Formula, Symmetry, System, Theory, Remark, Result, experiment
chromium diboride (CrB2), R-3m, "(11-20) surface, slab thickness = 5.8 Å", GGA-PBEsol, -, surface energy 3.63 J m⁻², -
ZrTiCSe, P-6m2, "neutral Zr self-interstitial, 32-atom simulation cell", GGA-PBEsol, -, density of states within about 0.4 eV of the Fermi energy 0.419 states/eV per atom, -
BiSbS3, C2/m, "2D sheet, 2L", vdW-DF2, -, calculated min. direct gap 0.891 eV, -
ZrCu5Al7, C2, "neutral Al vacancy (next to 7 Al, 6 Cu and 1 Zr), 26-atom cell", r²SCAN, -, "avg. 1NN radial relaxation around the defect (+ outward, − inward) -0.015 Å; displacement d_max of the most displaced host atom 0.060 Å", -
Pd3Te4, C2/m, "neutral Te vacancy (4-fold site), 28-atom cell, Pd-rich", r²SCAN, -, E_f 0.38 eV, -
Ba3Sr3Sn2PbGe3, C2, -, optB86b-vdW, doubtful: it includes the strain energy of another functional's geometry, formation energy from the elements -0.68 eV atom⁻¹, -
(110) TiVO4 surface, Pmma, slab thickness = 5.3 Å, r²SCAN, -, magnetization M 0.17 μ_B/atom, -
(11-20) KLaSSe surface, R3m, slab thickness = 10.8 Å, GGA-PBEsol, -, surface energy 0.67 J m⁻², -
Fr2Na3Br5, C2/m, -, PET-MAD-S 1.6 (machine-learned potential), -, formation energy from the elements -1.91 eV atom⁻¹, -
Heusler TiCo2Al, Fm-3m, -, HSE06, doubtful, density of states within about 0.4 eV of the Fermi energy 0.244 states/eV per atom; spin polarization around the Fermi energy 69.86 %; largest single-site spin moment (m_max) 1.087 μB, ordered moment = 0.35 μB (for Co)
Sr2Bi2O5, P2_1/m, -, PBE0, -, calculated widest band gap in the vicinity of the Fermi level 3.957 eV; calculated energy gap between occupied and unoccupied states 3.957 eV, -
Ba4PbAt4, C2/m, -, GGA-PBEsol, without LO-TO splitting, highest phonon wavenumber at q = 0 (without LO–TO splitting) 100 cm^-1, -
(100) SrYGa4 surface, I-4m2, slab thickness = 8.4 Å, r²SCAN, -, E_vac − E_F 3.68 eV, -
Hf2ZrScAl6, C2, -, PET-OMat-S (machine-learned potential), -, "arithmetic mean of the Voigt and Reuss shear moduli 62.77 GPa; Hill Young's modulus E_H 156.1 GPa; ω_max(Γ) of the simulation cell 378.6 cm^-1; energy of mixing ΔE_mix (reference states: HfZrAl3 and HfScAl3, both in space group C2) 2.251 meV/atom; Poisson's ratio (Voigt–Reuss–Hill average) 0.243; longitudinal sound velocity v_l (polycrystalline) 5.629 km s⁻¹", -
CdHg2S2Se, Cmc21, -, GGA-PBEsol, -, volume 26.2 Å³/atom, -
Rb5AuO2Po, P4/mmm, "neutral O vacancy, 36-atom simulation cell", DD-r2SCANH, -, calculated widest band gap in the vicinity of the Fermi level 2.202 eV; calculated energy gap between occupied and unoccupied states 2.202 eV, -